First-principles data

PET-OMAD-S (machine-learned potential) gives YInSnBr$_{6}$ (space group P312, No. 149) an elastic constant C44 of 5.59 GPa, a Poisson's ratio (Hill average) of 0.372, a longitudinal speed of sound in a polycrystal of 2.229 km/s, a transverse speed of sound in a polycrystal of 1.006 km/s and an elastic Debye temperature of 102.2 K. PBEsol gives NaO (space group P$\bar{6}$m2, No. 187) an elastic constant C44 of 12.66 GPa, a Poisson's ratio (Hill average) of 0.299, a longitudinal speed of sound in a polycrystal of 5.505 km/s, a transverse speed of sound in a polycrystal of 2.947 km/s and an elastic Debye temperature of 419.1 K. PET-MAD-S 1.6 (machine-learned potential) predicts that Rb$_{2}$TeBr$_{4}$I$_{2}$ (space group I4/m, No. 87) has an elastic constant C44 of 4.95 GPa, a Poisson's ratio (Hill average) of 0.304, a longitudinal speed of sound in a polycrystal of 2.089 km/s, a transverse speed of sound in a polycrystal of 1.109 km/s and an elastic Debye temperature of 109.0 K. PET-MAD-S 1.6 (machine-learned potential) predicts that TaAuAg (space group P4/nmm, No. 129) has an elastic constant C44 of 43.58 GPa, a Poisson's ratio (Hill average) of 0.416, a longitudinal speed of sound in a polycrystal of 3.228 km/s, a transverse speed of sound in a polycrystal of 1.225 km/s and an elastic Debye temperature of 158.9 K. PET-MAD-S 1.6 (machine-learned potential) gives chalcopyrite-type ZnSnSb$_{2}$ an elastic constant C44 of 32.13 GPa, a Poisson's ratio (Hill average) of 0.270, a longitudinal speed of sound in a polycrystal of 3.688 km/s, a transverse speed of sound in a polycrystal of 2.071 km/s and an elastic Debye temperature of 217.4 K. Measurements on it find a longitudinal speed of sound of 4.03 km/s (corrected for porosity, at room temperature, by ultrasonic pulse echo, on a sintered polycrystal of 85% density), a transverse speed of sound of 2.3 km/s (corrected for porosity, at room temperature, by ultrasonic pulse echo, on a sintered polycrystal of 85% density) and a Debye temperature of 243 K (polycrystal, from elastic constants, from pulse-echo speeds of sound extrapolated to zero porosity). r2SCAN+rVV10 predicts that 2H-WS2 (space group P63/mmc) has an elastic constant C44 of 16.05 GPa and a Poisson's ratio (Hill average) of 0.211. PET-MAD-S 1.6+D3(BJ) (machine-learned potential) gives K$_{3}$InF$_{4}$ (space group R3m, No. 160) an elastic constant C44 of 10.55 GPa, a highest zone-centre vibration of the computed cell of 268.2 cm⁻¹, a Poisson's ratio (Hill average) of 0.426, a longitudinal speed of sound in a polycrystal of 3.321 km/s, a transverse speed of sound in a polycrystal of 1.192 km/s and an elastic Debye temperature of 150.2 K. PET-OMat-S (machine-learned potential) predicts that HgMgSe2 (space group I-42d) has an elastic constant C44 of 21.73 GPa, a Poisson's ratio (Hill average) of 0.343, a longitudinal speed of sound in a polycrystal of 3.394 km/s, a transverse speed of sound in a polycrystal of 1.659 km/s and an elastic Debye temperature of 181.1 K. PBEsol predicts that Y$_{2}$ScN$_{3}$ (space group P$\bar{3}$m1, No. 164) has an elastic constant C44 of 136.4 GPa, a Poisson's ratio (Hill average) of 0.205, a longitudinal speed of sound in a polycrystal of 8.061 km/s, a transverse speed of sound in a polycrystal of 4.911 km/s and an elastic Debye temperature of 682.6 K. MACE-MPA-0 (machine-learned potential) predicts that Y$_{3}$Ni$_{2}$CuAl$_{3}$ (space group P$\bar{6}$2m, No. 189) has an elastic constant C44 of 62.18 GPa, a Poisson's ratio (Hill average) of 0.286, a longitudinal speed of sound in a polycrystal of 5.141 km/s, a transverse speed of sound in a polycrystal of 2.816 km/s and an elastic Debye temperature of 353.0 K. SevenNet-0 (machine-learned potential) predicts that KV$_{2}$Cl$_{6}$ (space group P$\bar{3}$1m, No. 162) has an elastic constant C44 of 5.85 GPa, a Poisson's ratio (Hill average) of 0.315, a longitudinal speed of sound in a polycrystal of 3.326 km/s, a transverse speed of sound in a polycrystal of 1.730 km/s and an elastic Debye temperature of 190.4 K. PET-MAD-S 1.6+D3(BJ) (machine-learned potential) gives Cd$_{3}$Hg$_{2}$S$_{4}$Se (space group I$\bar{4}$m2, No. 119) an elastic constant C44 of 20.63 GPa, a Poisson's ratio (Hill average) of 0.394, a longitudinal speed of sound in a polycrystal of 3.542 km/s, a transverse speed of sound in a polycrystal of 1.479 km/s and an elastic Debye temperature of 168.2 K.